{"formula": "chalcopyrite CuGaS2", "sg": "I-42d", "xc": "r2SCAN", "volume [Å³ per atom]": 18.6, "experimental value": "volume 18.72 Å³/atom (diffraction)"}
{"formula": "intermetallic Mn₃Al", "sg": "I4/mmm, No. 139", "xc": "r2SCAN", "maximum local moment m_max [μ_B]": 3.61, "saturation magnetization [T]": 0.44, "absolute DOS spin polarization at EF [%]": 79}